DFT results

Task: estimate the DFT (PBEsol) result for a (111) film of TiPt3 (about 9 Å thick, with Pd for the outermost Pt).
Answer: density of states within about 0.2 eV of the Fermi energy 0.575 states/eV per atom

Task: estimate the rev-vdW-DF2 result for the (001) facet of rock-salt lanthanum antimonide in Fm-3m (19.6 Å thick film).
Answer: work function 4.05 eV

Q: What does DFT (r2SCAN) give for the (10-10) surface of ThRhGa in P-62m (18.4 Å film)?
A: The work function is 2.85 eV.

Q: What does HSE06+D3(BJ) give for the (110) surface of rock-salt CsCl in Fm-3m (22.5 Å film)?
A: The theoretical minimum direct band gap is 5.339 eV.
In the lab, bulk CsCl (CsCl type, Pm-3m) shows a band gap of 8.3 eV (mostly low-temperature values).

Task: estimate the DFT (PBEsol) result for P at the N position (P_N) in delta′-dititanium nitride (1-in-10 replacement).
Answer: unit-cell parameter a 4.171 Å, c-axis length 8.846 Å, average of the 6 shortest interatomic distances from the doping site 2.251 Å and change in cell volume per atom 3.960 %

Q: What does DFT (r2SCAN) give for the (100) facet of hafnium titanate (HfTiO₄) in I-4m2 (3.9 Å thick film)?
A: The CBM depth below vacuum is 3.42 eV.

Task: estimate the DFT (PBEsol) result for the (110) facet of Co1 Cu3 in P4/mmm (5.2 Å thick film).
Answer: work function 4.68 eV

Task: estimate the SCAN result for the (110) surface of CsI in Fm-3m (10.8 Å film).
Answer: ionisation energy 5.41 eV
In the lab, CsI (Pm-3m) shows an ionisation energy of 6.45 eV (photoelectric threshold).

Task: estimate the DFT (PBEsol) result for the (10-10) surface of LiC6 in P6/mmm (7.5 Å film).
Answer: ⟨dNN⟩ 1.487 Å, vertical distance between the film's topmost and bottommost nuclei 6.109 Å and min. internuclear distance 1.292 Å

Task: estimate the rev-vdW-DF2 result for FeB-type hafnium monosilicide in Pnma (remark: doubtful: it includes the strain energy of another functional's geometry).
Answer: formation enthalpy -0.81 eV/atom
Measurements on it find a formation enthalpy of -142 kJ/mol (298 K).

Q: What does HSE06@PBE give for the (100) facet of Al1 In2 P3 in I-4m2 (8.1 Å thick film)?
A: The theoretical Eg is 1.95 eV.

Q: What does DFT (PBE) give for La1 P2 Ru2 in I4/mmm?
A: The density of states within about 0.4 eV of the Fermi energy is 0.513 states/eV per atom.

Task: estimate the DFT (PBE) result for Sr2TiRuO6 in P4/mmm.
Answer: density of states within about 0.4 eV of the Fermi energy 0.347 states/eV per atom

Q: What does DFT (PBE) give for Sn3PtSe7S in Cm (remark: doubtful: it includes the strain energy of another functional's geometry)?
A: The alloy formation enthalpy from the R-3m parent compounds Sn₃PtS₈ and Sn₃PtSe₈ is 3.288 meV per atom.

Q: What does DFT (LDA) give for Pd2 S1 Se1 Te2 in P3m1?
A: The density of states within about 0.4 eV of the Fermi energy is 0.466 states/eV per atom.

Task: estimate the DFT (r2SCAN) result for Ge2 S1 Se1 in Pmn2₁.
Answer: theoretical largest energy gap near the Fermi level 0.956 eV and theoretical E_gap (HOMO-LUMO) 0.956 eV
As measured, Ge2 S1 Se1 (alloy, Pnma) has a band gap of 1.28 eV (optical absorption).

Q: What does PET-OMat-S (machine-learned potential) give for the (0001) facet of hcp copper in P6₃/mmc (12.6 Å thick film)?
A: The γ_surf is 1.40 J m⁻².
When Cu (Fm-3m) is measured, the mean surface energy is 1.73 J/m² (at high temperature, in vacuum or inert gas, zero creep).

Q: What does DFT (PBEsol) give for Sc substituting for Hf in HfZrAl6 in I4mm (11.1% Sc)?
A: The density of states within about 0.4 eV of the Fermi energy is 0.268 states/eV per atom.

Q: What does PET-OMAD-S (machine-learned potential) give for C2 Ga1 V1 in P3m1?
A: The bulk modulus K is 144 GPa.

Task: estimate the r²SCAN+SOC result for the (100) facet of barium monosilicide (BaSi) in Cmcm (9.9 Å thick film).
Answer: work function 2.75 eV

Q: What does DFT (PBE) give for the (11-20) facet of C1 Ge2 Si1 in R3m (7.1 Å thick film)?
A: The density of states within about 0.2 eV of the Fermi energy is 0.225 states/eV per atom.

Task: estimate the optB88-vdW result for Mo1 Se1 Te1 in Pm.
Answer: harmonic mean of the directional hole effective masses 1.278 m_e

Task: estimate the PBE+D3(BJ) result for Se1 Te1 in P3₂21 ((0001) biaxial strain, ε∥ = +1.6%).
Answer: theoretical largest energy gap near the Fermi level 0.268 eV and theoretical E_gap (HOMO-LUMO) 0.268 eV
As measured, unstrained Se0.5Te0.5 (alloy, P3121) has an optical gap of 0.75 eV (approximate, nominal composition, optical absorption).

Task: estimate the HSE06@PBE result for the neutral Cl self-interstitial (Clᵢ) in Br1 Cl1 Cs2 in P4/mmm (32-atom simulation cell, +1.2% equibiaxial strain parallel to (001)).
Answer: theoretical largest energy gap near the Fermi level 3.313 eV, theoretical E_gap (HOMO-LUMO) 1.403 eV, total spin magnetic moment of the cell 1 μB and maximum local spin moment 0.196 μB